First-principles data

We ran DFT-r2SCAN on Bi3Nb3TeO14 (space group R3) and found that its E_f is -2.01 eV atom⁻¹.
When Ga8Sn3Te17 (space group Pm) is calculated with r²SCAN+rVV10, the E_f is -0.28 eV atom⁻¹.
We ran r²SCAN+rVV10 on In2TiSe5 (space group P-1) and found that its E_f is -0.84 eV atom⁻¹.
Measurements on TeO2 (P41212) find a formation enthalpy of -322.7 kJ/mol. When α-tellurium dioxide (space group P4_12_12) is calculated with HSE06+D3, the E_f is -1.00 eV atom⁻¹.
We ran DFT-r2SCAN on La6Co2Ga (space group Immm) and found that its E_f is -0.17 eV atom⁻¹.
We ran DFT-r2SCAN on CuBe4Al (space group F-43m) and found that its E_f is -0.09 eV atom⁻¹.
When Zr2MoN2 (space group P4/nmm) is calculated with DFT-PBEsol, the E_f is -1.55 eV atom⁻¹.
We ran DFT-r2SCAN on MgCoGe (space group P4/nmm) and found that its E_f is -0.21 eV atom⁻¹.